Computed values

rhombohedral CCuN in R3m, on the lattice of AgCN by TASK → calculated smallest direct gap 3.825 eV
trigonal AlAsGaSb in P3m1 by MS2 → calculated smallest direct gap 0.725 eV
trigonal BGa₂P₃ in P3m1, -1.2% uniaxial strain along [0001] by evGW0@r2SCAN → calculated smallest direct gap 1.806 eV
rhombohedral PbSe₂Sr in R3̄m, on the lattice of BaPbSe2 by HLE17 → calculated smallest direct gap 2.204 eV
tetragonal CdI₄Na₂ in I4̄2m by hybrid DFT (HSE06) → calculated smallest direct gap 4.234 eV
rhombohedral AgCaClSe in R3̄m, +1.5% biaxial strain in the (0001) plane by revPBE0 → calculated smallest direct gap 3.369 eV
NaLa2TlTe4 in P2/m by B3LYP → calculated smallest direct gap 2.646 eV
Li2Ba2ZrS5 in C2/m, -1% biaxial strain in the (001) plane by evGW0@r2SCAN → calculated smallest direct gap 2.862 eV
monoclinic BrI₂ in C2 by rVV10 → calculated smallest direct gap 1.280 eV
zincblende ClLi by DFT-PBEsol → calculated smallest direct gap 5.885 eV [observed: ClLi (Fm-3m): band gap = 9.4 eV]
Mg2Cd3Te5 in I-4m2 by DD-r2SCANH+SOC → calculated smallest direct gap 2.335 eV [observed: Cd0.6Mg0.4Te (alloy, F-43m): band gap = 2.35 eV (film, 5 K)]
GaAl2B2N5 in Cm by hybrid DFT (HSE06) → calculated smallest direct gap 4.313 eV
monoclinic BiNa₂S₄Sc in P2/m by hybrid DFT (HSE06) → calculated smallest direct gap 2.861 eV, shear modulus (Hill average) 31.23 GPa, Young's modulus (Hill average) 77.37 GPa, Poisson's ratio (Hill average) 0.239, longitudinal speed of sound in a polycrystal 4.755 km/s, transverse speed of sound in a polycrystal 2.786 km/s
rhombohedral P₃Sb in R3 by MN15-L → calculated smallest direct gap 1.264 eV
Ca2CdAsSb in Cmc21, on the lattice of Ca2MgAsSb by DFT-PBEsol → calculated smallest direct gap 0.690 eV
monoclinic AsF₆Li in C2/m by DD-PBE0+SOC → calculated smallest direct gap 12.60 eV
3R-In₂S₄Zn, +0.5% biaxial strain in the (0001) plane by r2SCAN+D3(BJ) → calculated smallest direct gap 0.592 eV [observed: unstrained In2S4Zn (R3m): band gap = 2.86 eV (300 K, direct, allowed, optical)]
trigonal GaGeO₃ in P3̄1m by DD-RSH-CAM → calculated smallest direct gap 5.218 eV
tetragonal AsBiMg₂Na₂ in P4mm by hybrid DFT (HSE06) → calculated smallest direct gap 0.887 eV, hole mass (harmonic mean over directions) 0.380 m_e
tetragonal Al₅PSb₄ in I4̄, +1.2% biaxial strain in the (001) plane by DD-PBE0 → calculated smallest direct gap 1.992 eV
tetragonal BaBr₂F₂Pb in P4mm by DD-r2SCANH → calculated smallest direct gap 5.293 eV
orthorhombic B₄NP₃ in Imm2 by DD-RSH-CAM → calculated smallest direct gap 1.245 eV
trigonal GaIn₂N₆Sc₃ in P3m1 by LC-ωPBE → calculated smallest direct gap 7.299 eV
monoclinic Cs₂Pb₂S₂Se₂Sr in C2/m by hybrid DFT (HSE06) → calculated smallest direct gap 2.062 eV